DFT results

At the EAM (force field) level, Ta$_5$W in P$\bar{3}$m1 shows an atomic volume of 18 A^3/atom.
At the DFT (PBEsol) level, Zr$_4$TiZn in P4/mmm shows an atomic volume of 20 A^3/atom.
At the N12 level, ZnHg3Te4 in Amm2 shows an atomic volume of 34 A^3/atom.
Experiment gives WP2 (C2/m) a volume of 14.60 Å³/atom (diffraction). At the r2SCAN meta-GGA level, WP2 in C2/m shows an atomic volume of 15 A^3/atom.
At the r2SCAN meta-GGA level, Zr$_3$Sc$_3$Ru$_2$Pd$_4$ in I4/mmm ((110) biaxial strain, ε = +0.8%) shows an atomic volume of 18 A^3/atom.
At the r2SCAN meta-GGA level, MgSiN$_2$ in Cm shows an atomic volume of 11 A^3/atom.
According to MACE-MPA-0+D3(BJ) (machine-learned potential), Rb2CuAgZn2Se4 in C2/m has an atomic volume of 26 A^3/atom.
According to r2SCAN+rVV10, Be$_2$Zn$_3$SSe$_4$ in R3m (pressurized to 2 GPa) has an atomic volume of 19 A^3/atom.
At the DFT (PBEsol) level, HfTiRu$_2$ in Fm$\bar{3}$m ((001) biaxial strain, ε = +2.4%) shows an atomic volume of 16 A^3/atom.
Measurements on BaSnO3 (Pm-3m) find a volume of 13.87 Å³/atom (diffraction). At the DFT (PBEsol) level, cubic BaSnO$_3$ shows an atomic volume of 14 A^3/atom.
At the DFT (PBEsol) level, AgCu2PS4 in Pmn21 (-0.8% biaxial strain in the (001) plane) shows an atomic volume of 18 A^3/atom.
At the PET-OMAD-S+D3(BJ) (machine-learned potential) level, K$_4$ZnSb$_2$ in R$\bar{3}$m ((10$\bar{1}$0) biaxial strain, ε = -1%) shows an atomic volume of 38 A^3/atom.
According to DFT (PBEsol), Ti$_6$AgSn$_2$ in P$\bar{6}$2m has an atomic volume of 18 A^3/atom.
At the r2SCAN meta-GGA level, LaCoH6 in R-3m (-1.5% biaxial strain in the (0001) plane) shows an atomic volume of 8 A^3/atom.
At the r2SCAN meta-GGA level, Ca4Po3Te in Pm-3m shows an atomic volume of 34 A^3/atom.
According to DFT (PBEsol), Ru$_2$AlSi in Fm$\bar{3}$m (+1% [110] uniaxial strain) has an atomic volume of 13 A^3/atom.